GGA-PBEsol gives InI [Cmcm] a calculated E$_{gap}$ of 0.88 eV.
GGA-PBE gives 3C-SiC a m$_{e}$* of 0.29 m_0. When it is measured, the electron mass is 0.345 m_e (cubic, average mass at X valley).
GGA-PBEsol gives otavite (CdCO3) [R-3c] a n$_{e}$ − n$_{o}$ of -0.256.
HSE gives zinc-blende BP [F-43m] (-0.5% uniaxial strain along [111]) a calculated lowest direct bandgap of 4.311 eV. Experiment gives BP (F-43m) a smallest direct gap of 4.25 eV (film, photo- and electroreflectance).
LDA predicts that BaPb3Se4 [Pm-3m] has a m$_{e}$* of 0.11 m_0.
GGA-PBEsol gives TiWMoNi [F-43m] a frequency of the lowest Γ-point optical mode (negative values denote imaginary frequencies) of 145.7 cm-1.
PET-OMAD-S (machine-learned potential) gives HgMg2S3 [P3m1] a cell volume per atom of 23.4 Å³/atom.
PET-OMAD-S (machine-learned potential) predicts that BaMg$_{2}$Sb$_{2}$ [P$\bar{3}$m1] (remark: without LO-TO splitting) has a highest optical phonon frequency at Γ of 230 cm-1.